TaNbO5 (tantalum niobium oxide) (Cmcm, no. 63) by GGA-PBEsol => mean atomic volume 18.8 Å^3/atom
pyrochlore indium germanate, +0.5% biaxial strain in the (110) plane by r²SCAN => mean atomic volume 10.5 Å^3/atom [experimental value: unstrained In2Ge2O7 (C2/m): volume = 12.73 Å³/atom (300 K, diffraction)]
CuHfN2 (copper hafnium nitride) (P3m1, no. 156), -3% uniaxial strain along [0001] by PET-MAD-S 1.6 (machine-learned potential) => mean atomic volume 11.4 Å^3/atom
Pt2Mo-type MoNi2, -1% biaxial strain in the (001) plane by GGA-PBE => mean atomic volume 12.1 Å^3/atom
Ti-Ni-Co-Al compound TiNiCoAl (P4mm, no. 99) by MACE-MPA-0 (machine-learned potential) => mean atomic volume 12.6 Å^3/atom
trigonal selenium (P3221, no. 154) by optB88-vdW => mean atomic volume 26.2 Å^3/atom [experimental value: volume = 27.26 Å³/atom (diffraction)]
SiGeO4 (I41md), -2% uniaxial strain along [001] by r²SCAN => mean atomic volume 8.5 Å^3/atom
Al2BN3 (P3m1, no. 156) by GGA-PBEsol => mean atomic volume 9.0 Å^3/atom
TaNbMoP3 (tantalum niobium molybdenum phosphide) (Amm2, no. 38) by GGA-PBEsol => mean atomic volume 15.0 Å^3/atom
In3GaSe3S (P3m1, no. 156), +1.6% biaxial strain in the (0001) plane by LDA => mean atomic volume 26.6 Å^3/atom
R8 germanium (R-3, no. 148), at 2.5 GPa by PET-MAD-S 1.6 (machine-learned potential) => mean atomic volume 20.1 Å^3/atom [experimental value: Ge (Fd-3m) at ambient pressure: volume = 22.64 Å³/atom (298 K, diffraction)]
W-Ta compound W3Ta (P2/m, no. 10) by GGA-PBEsol => mean atomic volume 16.1 Å^3/atom